Calculated properties

With HSE06, we obtain for the $\mathrm{Co_{Rh}}$ defect in half-Heusler ScRhTe (1 in 8) (remark: doubtful: it includes the strain energy of another functional's geometry) a ΔE$_{sub}$ of 1.93 eV.
Calculations on the (010) facet of PbCdOCl$_2$ [P2$_1$/c] (18.1 Å film) with PBEsol yield a specific surface energy of 0.19 J m-2.
With r2SCAN, we obtain for the (001) facet of HoAu$_2$ [I4/mmm] (4.5 Å film) a specific surface energy of 0.92 J m-2.
Calculations on Pd$_7$GaAs$_2$ [I4/mmm] with PBEsol yield a formation energy per atom of -0.44 eV atom⁻¹.
Calculations on Fe$_3$Sn [Pm-3m] with PBEsol yield a largest local magnetic moment (spin contribution) of 2.368 μB. As measured, Fe3Sn (P63/mmc) has an ordered moment of 2.27 μB (single crystal, for Fe, 2 K, SQUID saturation magnetisation per Fe).
Calculations on Mo$_2$VReTe$_8$ [Imm2] with PBEsol+DMFT yield a largest long-lived d-shell local moment in the paramagnetic state of 0.070 μB and a largest equal-time local magnetic moment of any d shell of 1.913 μB.
Calculations on Mn substituting for Ge in Hf2Ge [I4/mcm] (1 in 8) with PBEsol yield a lattice parameter along the a axis of 6.502 Å, a lattice parameter c of 5.304 Å, an average nearest-neighbor distance at the 10-coordinate dopant site of 2.713 Å and a relative change in volume per atom of -0.471 %.
Calculations on ZrSnS$_2$Te$_2$ [P-3m1] with vdW-DF2 yield a density of electronic states g(E) within roughly 0.4 eV on either side of the Fermi level of 0.486 states/eV per atom.
With HSE06, we obtain for the $\mathrm{V_{N}}^{0}$ defect (site 7 of 7) in Ga$_4$Al$_4$N$_7$P [Cm] (32-atom cell) a theoretical widest gap in the density of states around E$_F$ of 0.273 eV, a theoretical electronic gap between occupied and empty levels of 0.273 eV, a net magnetic moment of the simulation cell (spin only) of 1 μB and a largest local magnetic moment (spin contribution) of 0.102 μB.
Calculations on Ta$_8$VMo [Cm] with HSE06 yield a formation energy per atom of -0.02 eV atom⁻¹.
With r2SCAN, we obtain for Zr$_2$S$_3$Se [Pmn2$_1$] a hole effective mass (harmonic mean over directions) of 0.363 m₀.
Calculations on a sheet of MgMoO$_4$ [C2/c] (1 layer) with r²SCAN+D3(BJ)-ATM yield a formation energy per atom of -2.42 eV atom⁻¹.
With r²SCAN+rVV10, we obtain for the $\mathrm{I_{Se}}$ defect (next to 3 Nb) in NbMoS$_2$Se$_2$ [P3m1] (1 in 8) a density of electronic states g(E) within roughly 0.4 eV on either side of the Fermi level of 0.272 states/eV per atom.
With PBEsol, we obtain for the (010) facet of ZrTaC$_2$ [C2/m] (4.8 Å film) a density of electronic states g(E) within roughly 0.2 eV on either side of the Fermi level of 0.438 states/eV per atom.
With HSE06, we obtain for a (101) film of Pt$_3$Ga (about 9 Å thick) a density of electronic states g(E) within roughly 0.2 eV on either side of the Fermi level of 0.446 states/eV per atom.
With PBEsol, we obtain for the (100) facet of Ta$_4$N$_5$ [I4/m] (6.8 Å film) a specific surface energy of 2.28 J m-2.
With PBEsol, we obtain for Sc$_3$In$_2$Se$_6$ [C2/m] a density of electronic states g(E) within roughly 0.4 eV on either side of the Fermi level of 0.251 states/eV per atom, a polycrystalline shear modulus in the Voigt-Reuss-Hill approximation of 28.33 GPa, a Hill-averaged Young's modulus of 69.84 GPa, a ν$_H$ of 0.233, a polycrystalline longitudinal sound velocity of 3.985 km/s and a transverse acoustic velocity v$_T$ in polycrystalline form of 2.352 km/s.
Calculations on the (11-20) facet of Ti$_2$SnN [R3m] (7.7 Å film) with r2SCAN yield a density of electronic states g(E) within roughly 0.2 eV on either side of the Fermi level of 0.579 states/eV per atom.
Calculations on the (001) facet of layered perovskite Sr$_2$VO$_4$ (18.9 Å film) with rev-vdW-DF2 (remark: doubtful: differences from other cells or methods may come from unequal k-meshes, smearings or other settings) yield a largest local magnetic moment (spin contribution) of 0.700 μB.
Calculations on a neutral bromine-site vacancy (VBr) (site 2 of 2) in Cs2AsBr5 [#107] (32-atom supercell) with LDA yield a theoretical electronic gap between occupied and empty levels of 0.869 eV.
With r²SCAN+rVV10, we obtain for BiTeS$_2$O [P4/nmm] a cell volume per atom of 20.6 A^3/atom.
With MACE-MPA-0 (machine-learned potential), we obtain for a neutral Ge-on-Pd antisite in Zr2PdGe2 [P4/mbm] (30-atom cell, from the pure elements) an energy of formation of 1.18 eV.
Calculations on the (100) facet of KNi$_2$Sb$_2$P$_2$ [Immm] (6.3 Å film) with PBEsol yield a work function φ of 3.93 eV.
Calculations on Pt$_6$AgSn [P4/mmm] with N12 yield a density of electronic states g(E) within roughly 0.4 eV on either side of the Fermi level of 0.866 states/eV per atom.